Simulation summary

Within AM05, Cu2InAlS2Se2 (space group P1) is found to have a hole effective mass mh* harmonically averaged over directions of 0.436 m_0.

Within PBEsol, Mg2GeSiN4 (space group I-4) (remark: doubtful) is found to have a hole effective mass mh* harmonically averaged over directions of 1.379 m_0.

rocksalt MgSe was studied in PBEsol, where its hole effective mass mh* harmonically averaged over directions equals 0.344 m_0.

Within mTASK, AuGaS2 (space group I-42d) is found to have a hole effective mass mh* harmonically averaged over directions of 0.347 m_0.

SrCu2O2 (space group I41/amd) was studied in vdW-DF2, where its hole effective mass mh* harmonically averaged over directions equals 1.000 m_0.

In experiments on CuInS2 (roquesite, I-42d), the hole mass is 1.3 m_e (Hall effect). Within HSE06, CuAu-ordered CuInS2 (space group P-4m2) is found to have a hole effective mass mh* harmonically averaged over directions of 0.372 m_0.

KAu2As (space group I-42d) was studied in PBEsol, where its hole effective mass mh* harmonically averaged over directions equals 0.179 m_0.

AgPN2 (space group I-42d) was studied in HSE06, where its hole effective mass mh* harmonically averaged over directions equals 1.147 m_0.

Within r2SCAN, AgGaSeS (space group P-4m2) (2 + 2 superlattice) (remark: doubtful) is found to have a hole effective mass mh* harmonically averaged over directions of 0.937 m_0.

Within TASK, BaAlSnH (space group P3m1) is found to have a hole effective mass mh* harmonically averaged over directions of 0.222 m_0.

Within GLLB-SC, chalcopyrite ZnSnP2 is found to have a hole effective mass mh* harmonically averaged over directions of 0.190 m_0.

Rb2Pt3Se4 (space group Fmmm) was studied in optB88-vdW, where its hole effective mass mh* harmonically averaged over directions equals 0.580 m_0.

cristobalite-type GeO2 (space group P41212) was studied in SG4, where its hole effective mass mh* harmonically averaged over directions equals 2.681 m_0.

MgAl2Se4 (space group I-4) was studied in v2-sregTM (remark: doubtful), where its hole effective mass mh* harmonically averaged over directions equals 1.358 m_0.

Sr3Ca3SeTeS4 (space group C2) (2 + 2 superlattice) was studied in r2SCAN, where its hole effective mass mh* harmonically averaged over directions equals 0.554 m_0.

In the lab, CuAlO2 (delafossite 3R, R-3m) shows a hole mass of 0.9 m_e (single crystal, in the basal plane, 300 K, ARPES). Within PBEsol, 2H-CuAlO2 (remark: doubtful) is found to have a hole effective mass mh* harmonically averaged over directions of 4.877 m_0.

ordered AlSe0.5S0.5 (space group Cmmm) (1 + 1 superlattice) was studied in TASK, where its hole effective mass mh* harmonically averaged over directions equals 0.280 m_0.

Within TASK, LuScH2Br4 (space group P-3m1) (2 + 2 superlattice) is found to have a hole effective mass mh* harmonically averaged over directions of 2.920 m_0.

Within mBJ, B2AsP (space group P-4m2) (2 + 2 superlattice) is found to have a hole effective mass mh* harmonically averaged over directions of 0.294 m_0 and an optical transition energy (median) of 6.486 eV.

Within PBEsol, Cd3Zn3S2Te4 (space group Pm) (remark: doubtful: the gap is so narrow that the bands may be inverted) is found to have a hole effective mass mh* harmonically averaged over directions of 0.151 m_0.

PbHfO3 (space group Amm2) was studied in r2SCAN, where its hole effective mass mh* harmonically averaged over directions equals 0.590 m_0.

Within r2SCAN+rVV10, Sn2Ge2SSe3 (space group Pm) (2 + 2 superlattice) is found to have a hole effective mass mh* harmonically averaged over directions of 0.570 m_0.

YLuH2ClI3 (space group P3m1) (1 + 1 superlattice) was studied in MGGAC, where its hole effective mass mh* harmonically averaged over directions equals 1.326 m_0.

Within SCAN+rVV10, ordered In0.5Ga0.5P (space group Cmmm) (1 + 1 superlattice) is found to have a hole effective mass mh* harmonically averaged over directions of 0.231 m_0.

Cd2SiGeN4 (space group P2221) (2 + 2 superlattice) was studied in PBEsol (remark: doubtful), where its hole effective mass mh* harmonically averaged over directions equals 1.062 m_0.

Within GLLB-SC, BiSeI (space group P63mc) is found to have a hole effective mass mh* harmonically averaged over directions of 1.265 m_0.

Within LDA, Tl2K2SeS (space group Pmc21) (1 + 1 superlattice) is found to have a hole effective mass mh* harmonically averaged over directions of 1.420 m_0.

Y4C2SeS (space group R3m) (2 + 2 superlattice) was studied in r2SCAN (remark: doubtful), where its hole effective mass mh* harmonically averaged over directions equals 0.717 m_0.

Within PBEsol, ScN (space group P42/mnm) is found to have a hole effective mass mh* harmonically averaged over directions of 1.644 m_0 and an optical transition energy (median) of 5.629 eV.

Within TASK, CdHgMg4S2Te3Se (space group Cm) (2 + 2 superlattice) is found to have a hole effective mass mh* harmonically averaged over directions of 0.418 m_0.

Sr2Ag2Bi2Se3S3 (space group Pm) (1 + 1 superlattice) was studied in LDA (remark: doubtful), where its hole effective mass mh* harmonically averaged over directions equals 1.193 m_0.

Sr2La2LiCuS2Te4 (space group C2/m) (2 + 2 superlattice) was studied in PBEsol, where its hole effective mass mh* harmonically averaged over directions equals 0.480 m_0.